First-principles data

GePtRh₃Zn₃ (R3m, no. 160); r2SCAN meta-GGA; volume 14 Å³/atom
GdO₄Zr (P1̄, no. 2); r2SCAN meta-GGA; volume 12 Å³/atom
BeH₇KOs (P321, no. 150), spin-unpolarized; r2SCAN meta-GGA; volume 11 Å³/atom
B₂FeRh₄Sc₂Si (P4/mbm, no. 127); r2SCAN meta-GGA; volume 12 Å³/atom
FeO (Pm3̄m, no. 221); r2SCAN+U; volume 11 Å³/atom; vs observed: FeO (R-3m): volume 10.05 Å³/atom (10 K, diffraction)
S₅V₂Zr (C2, no. 5); r2SCAN+rVV10; volume 19 Å³/atom
Ni₆SiTi (Fm3̄m, no. 225); r2SCAN meta-GGA; volume 11 Å³/atom
Co₂LiMn₂Sb₂ (P4̄m2, no. 115); r2SCAN meta-GGA; volume 15 Å³/atom
GeN₄Zr₂ (Pmma, no. 51); HSE06 hybrid DFT; volume 12 Å³/atom
AlBiGe (I4₁md, no. 109); r2SCAN+rVV10; volume 29 Å³/atom
La₂MnO₆Sr (P2₁/m, no. 11); r2SCAN+U; volume 14 Å³/atom
NaMgScTe3 (R3m); r2SCAN+rVV10; volume 28 Å³/atom
zircon-type LuPO4 (I41/amd); r2SCAN meta-GGA; volume 11 Å³/atom; vs observed: volume 11.40 Å³/atom (diffraction)
TlFeO(CO3) (P63); r2SCAN+U; volume 14 Å³/atom
YMo4N5 (P4/mmm); r2SCAN meta-GGA; volume 12 Å³/atom
In₁₄Mg₄Sb₁₇ (Imm2, no. 44); r2SCAN+rVV10; volume 34 Å³/atom